We ran SevenNet-l3i5 (machine-learned potential) on BaSrSnTiO6 [Pmm2] and found that its atomic volume is 13.6 Å^3/atom.
When Cd2PI [R3m] is calculated with r2SCAN+rVV10, the electron effective mass m* is 0.10 m0.
When Ge2Si3 [R3m] (+1.2% shear strain between [11-20] and [0001]) is calculated with PBE, the strain energy is 0.506 meV/atom and the shearing stress is 0.625 GPa.
We ran PBE on tetragonal AgW₄ [I4/m] and found that its electronic density of states near the Fermi level (within about 0.2 eV) is 0.796 states/eV per atom, its Drude plasma energy ħω_p averaged over directions is 4.490 eV, its ħω_p,ab is 4.175 eV, its c-axis Drude plasma frequency is 5.062 eV, its product of resistivity and electron mean free path, averaged over directions is 10.40 10⁻¹⁶ Ω m² and its in-plane ρ0 × λ (⊥ c) is 12.12 10⁻¹⁶ Ω m².
Experimentally, NiSi (Pnma) has a highest zone-centre phonon of 398 cm⁻¹ (film, Raman scattering at room temperature). We ran LDA on NiSi [Pmmn] (+3.6% biaxial strain in the (010) plane) (remark: without LO-TO splitting) and found that its ω_max(Γ) is 386 cm-1.
We ran PBE on orthorhombic SnMnSb [Fddd] and found that its atomic volume is 20.6 Å^3/atom.
When TiO2 (P42/mnm) is measured, the volume is 10.41 Å³/atom (diffraction). We ran PBE on TiO₂-II and found that its atomic volume is 10.5 Å^3/atom.
When In3GaSe4 [P3m1] is calculated with PBE+D3(BJ) (remark: without LO-TO splitting), the ω_max(Γ) is 258 cm-1.
In the lab, Ir3Nb (Pm-3m) at ambient pressure shows a volume of 14.72 Å³/atom (diffraction). When L12 Ir₃Nb (7.5 GPa) is calculated with PBEsol, the atomic volume is 14.3 Å^3/atom.
We ran SevenNet-0 (machine-learned potential) on monoclinic Ni₂Fe₃ [C2/m] (remark: without LO-TO splitting) and found that its ω_max(Γ) is 271 cm-1.
When MoSeTe [P-3m1] (-1.2% biaxial strain in the (0001) plane) is calculated with rev-vdW-DF2, the ε⊥ (normal to the (0001) plane) is 0.589 %.
When rhombohedral AlIn₄N₅ [R3m] is calculated with SevenNet-l3i5 (machine-learned potential) (remark: without LO-TO splitting), the ω_max(Γ) is 721 cm-1.
When tetragonal ZrHfN₂F₂ [P4̄m2] (under uniaxial strain of +1% in the [110] direction) is calculated with HSE06@PBE, the computed band-gap energy is 5.06 eV.
We ran PBEsol on La2CoCuSb4 [P-4m2] (remark: doubtful) and found that its largest on-site spin moment is 0.684 μ_B.
When hexagonal AlBNP [P6̄m2] is calculated with B3LYP, the computed band-gap energy is 0.98 eV.
We ran rSCAN on monoclinic Ga₄As₂N₃Sb₃ [Cm] (remark: doubtful: it includes the strain energy of another functional's geometry) and found that its formation energy per atom is 0.07 eV per atom.
We ran PBEsol on hexagonal Laves phase Os₂Sc and found that its electronic density of states near the Fermi level (within about 0.4 eV) is 0.888 states/eV per atom.
We ran r2SCAN on an atomically thin sheet of CdSeMoO₆ and found that its mean nearest-neighbour (NN) spacing is 1.805 Å, its distance between the outermost atomic planes is 7.838 Å, its unit-cell edge length a is 5.185 Å and its average distance from the Se site to its 4 nearest neighbors is 1.885 Å.
When Sr2NbInO6 [Fm-3m] is calculated with HSE06@PBE, the computed minimum vertical band gap is 5.631 eV.
We ran r2SCAN+D3(BJ) on K2SeBr6 [Fm-3m] and found that its electron effective mass m* is 0.28 m0.
When cubic KAs₂ [Fd3̄m] is calculated with r2SCAN, the bulk modulus B0 is 47 GPa.
When tetragonal SrK₂H₂Br₂ [P4/mmm] is calculated with r2SCAN+D3(BJ), the electron effective mass m* is 0.75 m0.
We ran PBE+U on triclinic Mn₃Tl₂O₇ [P1̄] and found that its formation energy per atom is -1.65 eV per atom.
When Hf4VN5 [R-3m] (on the lattice of Ti4VN5) is calculated with PBEsol, the mean nearest-neighbour (NN) spacing is 2.077 Å and the average distance from the Hf site to its 6 nearest neighbors is 2.114 Å.